Compound; Symmetry; System; Functional; Remark; Result; measured
Al1 Ga1 O3; R3c, no. 161; -0.5% equibiaxial strain in (0001); LDA; -; electron effective mass 0.36 m_e; -
Ag12 Sb1 Sn3; Pmm2, no. 25; ε = +1.5% along [100], all other strain components zero; PBEsol; -; "near-Fermi-level density of states (DOS, window half-width ≈ 0.4 eV) 0.259 states/eV per atom; elastic strain energy 1.844 meV atom⁻¹; uniaxial stress (+ tensile, − compressive) 2.082 GPa"; -
B1 LaP; -; -; MS2; -; cell volume per atom 27.5 A^3/atom; volume = 27.34 Å³/atom (diffraction)
Al3P2As; P3m1; +0.5% uniaxial strain along [0001]; GW (G0W0 from PBE); -; calculated band-gap energy 1.93 eV; -
hcp Zn; P63/mmc; +2% uniaxial strain along [0001], other dimensions held; PET-OMat-S (machine-learned potential); without LO-TO splitting; top zone-centre optical mode 153 cm⁻¹; unstrained Zn (hcp, P63/mmc): highest zone-centre phonon = 4.57 THz (80 K, Γ3+ mode)
Hf1 Nb1 O8 V2; P2/m, no. 10; +4.5% (001) biaxial strain, out-of-plane dimension fixed; LDA; -; "near-Fermi-level density of states (DOS, window half-width ≈ 0.4 eV) 0.550 states/eV per atom; spin polarization near the Fermi level 91.03 %; maximum local spin moment 1.393 μB; elastic strain energy 65.32 meV atom⁻¹; average in-plane normal stress (+ tensile, − compressive) 20.51 GPa"; -
Mg1 O2 Sn1; -; freestanding sheet, uniaxially strained by +3% along a shortest lattice vector, transverse dimensions unchanged; HSEsol; -; calculated minimum direct band gap 3.964 eV; -
Au1 Mg1 Pt4; P-6, no. 174; -; LAK; -; near-Fermi-level density of states (DOS, window half-width ≈ 0.2 eV) 0.564 states/eV per atom; -
Ba1 Ca1 O6 Zr2; Fm-3m, no. 225; -; HSE03; -; calculated band-gap energy 4.53 eV; -
Nb1 O8 Rb3; I-42m, no. 121; -; PBEsol; -; cell volume per atom 16.5 A^3/atom; -
Br1 Cl1 K2; R-3m, no. 166; under uniaxial strain of +1.5% in the [11-20] direction; PBE; -; "unit-cell edge length c 22.49 Å; crystallographic density D_x 2.307 g/cc; mean nearest-neighbour distance 3.229 Å; d_min(Br–first shell) 3.309 Å; maximum distance from Br to its first-shell neighbors 3.321 Å; average strain perpendicular to the loading direction -0.454 %"; -
O6 Pb2 Ru1 Zr1; R3m, no. 160; with the lattice vectors of Pb2ZrSnO6; PBEsol; -; "mean nearest-neighbour distance 2.124 Å; mean bond length between the Ru site and its 6 nearest neighbours 2.015 Å"; -
Zr3VO8; Pm-3m; at 2 GPa; r2SCAN; -; "near-Fermi-level density of states (DOS, window half-width ≈ 0.4 eV) 0.219 states/eV per atom; spin polarization near the Fermi level 97.56 %; maximum local spin moment 0.983 μB"; -
F2 Fe1; P4_2/mnm, no. 136; under uniaxial strain of +1% in the [110] direction; PBEsol; not the ground state; average strain perpendicular to the loading direction -0.346 %; -
S2 Zr1; I-42d, no. 122; -; PBEsol; -; "crystallographic density D_x 2.952 g/cc; mean nearest-neighbour distance 2.402 Å; a 5.733 Å; unit-cell edge length c 10.64 Å; mean bond length between the Zr site and its 4 nearest neighbours 2.402 Å"; S2 Zr1 (C6 (CdI2 type), P-3m1): density = 3.87 g/cm³ (298 K)
K1 O6 Sc1 Ti2; Amm2, no. 38; -; PBEsol; -; hole effective mass m_h* harmonically averaged over directions 1.619 m_e; -
Na3SbAs2Cl2; Fmm2; at 3 GPa; PBEsol; -; "a 8.992 Å; lattice constant b 11.53 Å; unit-cell edge length c 6.645 Å; crystallographic density D_x 3.968 g/cc; mean nearest-neighbour distance 2.747 Å"; -
O1 Pb1; Pmn2_1, no. 31; +1.6% (010) biaxial strain, out-of-plane dimension fixed; rev-vdW-DF2; -; softest optical mode frequency at q = 0 (negative if unstable) 55.53 cm⁻¹; -
Cr1 Nb1 Se4; -; freestanding sheet, biaxially strained in plane by +1.2%; PBEsol; -; "mean nearest-neighbour distance 2.494 Å; thickness t measured between outermost atomic centres 3.225 Å; d_min(Cr–first shell) 2.477 Å; maximum distance from Cr to its first-shell neighbors 2.490 Å"; -
Cu1 Mn1 O4 Pb2; P4/mmm, no. 123; -; PBE; -; maximum local spin moment 3.405 μB; -
Nb1 P1; I4_1md, no. 109; -; PBEsol; -; cell volume per atom 15.7 A^3/atom; -
Zr2NbCN2; Pm; -; LAK; -; near-Fermi-level density of states (DOS, window half-width ≈ 0.2 eV) 0.484 states/eV per atom; -
Cl6 Cs1 K1 Sn1; F-43m, no. 216; -; HSE06@PBE; -; calculated minimum direct band gap 3.848 eV; -
Re3 S1 Te7 W1; Pm, no. 6; -; r2SCAN; -; calculated band-gap energy 0.00 eV; -